First-principles data

Crystal	Symmetry	Case	Functional	Remark	Result	experiment
NbN	I41md	-	MACE-MPA-0+D3(BJ) (machine-learned potential)	-	Voigt–Reuss–Hill shear modulus 179.2 GPa; E_Hill 467.6 GPa; C11 702.4 GPa; C12 265.5 GPa; C13 253.3 GPa; C33 644.3 GPa	NbN (hexagonal epsilon, P63/mmc): shear modulus = 201 GPa (ceramic, 300 K, ultrasonic measurements); NbN (phase not stated): Young's modulus = 493 GPa
SnSi2CGe2	Cm	-	DFT-LDA	-	density of electronic states g(E) within roughly 0.2 eV on either side of the Fermi level 0.159 states/eV per atom	-
GaTlF4	I-4m2	-	DFT-LDA	-	lowest ω_opt(Γ) (< 0 if imaginary) -43.96 cm^-1	-
TaW2Nb	P4mm	-	WC	-	density of electronic states g(E) within roughly 0.2 eV on either side of the Fermi level 0.596 states/eV per atom; average band velocity magnitude at E_F 7.226 10⁵ m/s	-
HgLiP	F-43m	-	r²SCAN+D3(BJ)	doubtful	lowest ω_opt(Γ) (< 0 if imaginary) 158.3 cm^-1	-
alpha-quartz SiO2	P3221	under biaxial strain of -1% in the (0001) plane	non-SCC DFTB (tight binding)	-	cell volume per atom 12 A^3/atom	unstrained SiO2 (P3221): volume = 12.56 Å³/atom (298 K, diffraction)
HgCd2F6	Immm	-	DFT (PBEsol)	-	calculated minimum direct band gap 1.928 eV	-
Nb3TaO8	C2/m	-2% strain applied along the [100] axis	MACE-MPA-0 (machine-learned potential)	-	cell volume per atom 12 A^3/atom	-
TiHfPb2O6	Pmm2	-	DFT (PBE)	-	crystallographic density D_x 8.785 g/cm^3; average distance from each atom to its closest neighbor 2.054 Å; unit cell dimension a 4.054 Å; b 8.011 Å; lattice parameter c 4.288 Å; average distance from the Hf site to its 5 nearest neighbors 2.058 Å	-
NbLaSr2O6	P4/mmm	-	DFT (r2SCAN)	-	cell volume per atom 16 A^3/atom	-
GeBi2SeTe3	Imm2	-	DFT (PBE)	-	cell volume per atom 34 A^3/atom	-
MoSeTe	P63mc	-	PBE+D3(BJ)	-	Voigt–Reuss–Hill shear modulus 41.40 GPa; E_Hill 98.71 GPa; C11 159.2 GPa; C12 34.42 GPa; C13 15.63 GPa	-
Ta2S5	I4/mmm	-	RPBE	-	calculated E_g 0.0 eV	-
CuAgHf4	C2/m	-2% strain applied along the [001] axis	DFT (PBEsol)	-	largest Cu–ligand distance in the first coordination shell 3.168 Å; average transverse strain 0.703 %	-
Ni3Co	R-3m	under biaxial strain of +3% in the (0001) plane	DFT (PBEsol)	-	net magnetization 0.9 μB/atom	unstrained Co0.25Ni0.75 (alloy, fcc, Fm-3m): saturation moment per atom = 0.876 μB (298 K)
VHfCN	R3m	-	PET-OMat-S (machine-learned potential)	-	C44 145.8 GPa	-